Calculated properties

## monoclinic Li3 O4 Rh1 (C2/m, No. 12)
r2SCAN results
m_e*: 12.00 m_0

## monoclinic Fr1 Rh5 S8 (C2/m, No. 12)
r2SCAN results
nearest-neighbour bond length d(Rh–S): 2.31 Å
nearest-neighbour bond length d(Fr–S): 3.46 Å

## rhombohedral Li3 Te8 Y3 Zr1 (R-3m, No. 166)
r2SCAN+rVV10 results
nearest-neighbour bond length d(Zr–Te): 2.95 Å
nearest-neighbour bond length d(Li–Te): 3.00 Å
nearest-neighbour bond length d(Y–Te): 3.06 Å

## triclinic Co2B2O5 (cobalt pyroborate) (P-1, No. 2)
HSE06 results
calculated direct gap E_g^dir: 4.58 eV

## BaAl2Ge2O8 (P21/c)
r2SCAN results
cell volume per atom: 15.3 Å³/atom
expt.: BaAl2Ge2O8 (C2/c): volume 15.11 Å³/atom (diffraction)

## Mg8Rh2Bi3 (Cmmm)
r2SCAN results
real permittivity ε′ at 633 nm: -2.4
imaginary permittivity ε″ at 633 nm: 21

## cubic Ga1 Se3 Y4 (Pm-3m, No. 221)
r2SCAN results
nearest-neighbour bond length d(Y–Ga): 2.90 Å
nearest-neighbour bond length d(Y–Se): 2.90 Å

## orthorhombic Ag1 Mg3 Pt1 (Cmcm, No. 63)
r2SCAN results
Fermi-level density of states: 0.31 per eV per atom

## Ba2Bi2O2Se3 (C2/m)
r2SCAN+rVV10 results
hole eff. mass (7° from bc-plane normal): 0.35 m_0
hole mass along the b-axis: 0.57 m_0
hole effective mass at 7° from the c axis: 1.3 m_0

## La6SnP2Te3 (C2/m)
r2SCAN+rVV10 results
5d-projected electron count per La site in the occupied bands: 2.0
4f-projected electron count per La site in the occupied bands: 0.2
mean energy of the filled lanthanum 4f states measured from the Fermi level: -2.08 eV
5s-projected electron count per Sn site in the occupied bands: 1.3
mean energy of the filled tin 5s states measured from the Fermi level: -6.81 eV
5p-projected electron count per Sn site in the occupied bands: 3.0

## MgIn2Sn5 (Imm2)
r2SCAN results
theoretical density: 6.70 g/cc

## rhombohedral Cu1 In2 La1 Pd4 (R-3m, No. 166)
r2SCAN results
abs. cross section per particle volume (small sphere in water, 400–700 nm): 26 μm²/μm³
abs. cross section per particle volume (small sphere in water, 700–1350 nm): 4.0 μm²/μm³

## orthorhombic Al1 Au3 Mg2 (Cmmm, No. 65)
r2SCAN results
N_5d(E_F) of Au in states/(eV·Au atom): 0.055
N_3p(E_F) of Al in states/(eV·Al atom): 0.30

## tetragonal K3 O4 Ta1 (I-42m, No. 121)
r2SCAN results
heat of formation: -2.41 eV atom⁻¹

## monoclinic Mo1 O6 Sr2 Y1 (C2/m, No. 12)
HSE06 results
calculated direct gap E_g^dir: 1.53 eV

## orthorhombic Hf2 Mg3 Ni2 (Cmmm, No. 65)
r2SCAN results
abs. cross section per particle volume (small sphere in water, 400–700 nm): 17 μm²/μm³
abs. cross section per particle volume (small sphere in water, 700–1350 nm): 4.2 μm²/μm³